DFT results

[a hybrid's calculation of manganese's light (HSE06 ΔSCF on r2SCAN+U's structure, scaled to measurement)] SrCaMgSi₂O₇ (#35): Mn²⁺ photoluminescence (PL) energy = 2.29 eV
[a hybrid's calculation of manganese's light (HSE06 ΔSCF on r2SCAN+U's structure, scaled to measurement)] Lu₃Mg₂GaHf₂O₁₂ (#142): Mn²⁺ photoluminescence (PL) energy = 2.08 eV
[a hybrid's calculation of manganese's light (HSE06 ΔSCF on r2SCAN+U's structure, scaled to measurement)] CsTlMgSnO₄ (#4): Mn²⁺ photoluminescence (PL) energy = 2.19 eV
[a hybrid's calculation of manganese's light (HSE06 ΔSCF on r2SCAN+U's structure, scaled to measurement)] strontium tungstate (#125): Mn²⁺ photoluminescence (PL) energy = 2.2 eV
[a hybrid's calculation of manganese's light (HSE06 ΔSCF on r2SCAN+U's structure, scaled to measurement)] MgZn4S5 (P3m1): Mn²⁺ photoluminescence (PL) energy = 1.88 eV
[a hybrid's calculation of manganese's light (HSE06 ΔSCF on r2SCAN+U's structure, scaled to measurement)] zinc metasilicate (#67): Mn²⁺ photoluminescence (PL) energy = 2.05 eV
[a hybrid's calculation of manganese's light (HSE06 ΔSCF on r2SCAN+U's structure, scaled to measurement)] Sr₆CdZr(BO₃)₆ (#148): Mn²⁺ photoluminescence (PL) energy = 2.14 eV
[a hybrid's calculation of manganese's light (HSE06 ΔSCF on r2SCAN+U's structure, scaled to measurement)] Ca₂HfO₄ (#91): Mn²⁺ photoluminescence (PL) energy = 1.95 eV